optB86b-vdW+U predicts that silver gallate (AgGaO2) [#123] (remark: doubtful) has a mean density of states in a window of roughly ±0.2 eV centred on EF of 0.214 states/eV per atom. Experiment gives unstrained SiC (4H, P63mc) a static permittivity of 10.2. GGA-PBEsol gives 4H-carborundum ((11-20) plane strained biaxially by +2%, remaining dimensions unchanged) a total (electronic + ionic) dielectric constant of 11. GGA-PBE gives TaHfN [#129] a bulk elastic modulus of 207 GPa. PW91 predicts that Ti3SnO8 [#148] has a theoretical electronic band gap of 1.7 eV. GGA-PBEsol predicts that a sheet of Ta3TiSe8 (remark: doubtful: it includes the strain energy of another functional's geometry) has a formation enthalpy of -0.8 eV/atom. Experiment gives Cu2ZnSnSe4 (I-42m) a volume of 22.93 Å³/atom (diffraction). PET-MAD-S 1.6+D3(BJ) (machine-learned potential) gives stannite-type copper zinc tin selenide a volume of 23 Å3/atom. PW91 gives Nb2Ta3Ru3 [#166] a mean density of states in a window of roughly ±0.2 eV centred on EF of 0.976 states/eV per atom. MACE-MPA-0 (machine-learned potential) predicts that VCr3B3C [#38] (biaxial ε∥ = -0.8%, (001) plane) has a total energy per atom referenced to zero strain of 2.280 meV/atom and a direction-averaged in-plane stress σip (positive for tension) of -5.642 GPa. GGA-PBEsol gives AuCuIn2O4 [C2/m] (-0.8% uniaxial strain along [100]) a distance from In to its farthest first-shell neighbor of 2.194 Å and an average strain perpendicular to the loading direction of 0.357 %. When Hf0.5Zr0.5O2 (alloy, mixed orthorhombic/tetragonal) is measured, the static permittivity is 36 (298 K, 10 nm ALD film, oxygen-rich (10 s ozone dose), 1 kHz, zero bias, small-signal capacitance). GGA-PBEsol gives ordered Hf0.5Zr0.5O2 [#115] (biaxial ε∥ = -0.8%, (110) plane) a total (electronic + ionic) dielectric constant of 46. As measured, NaCd4As3 (R-3m) has a volume of 24.12 Å³/atom (200 K, diffraction). r2SCAN meta-GGA gives NaCd4As3 [#166] a volume of 25 Å3/atom. Experiment gives PbTe (Fm-3m) a volume of 33.36 Å³/atom (120 K, diffraction). WC gives rock-salt lead monotelluride a volume of 33 Å3/atom.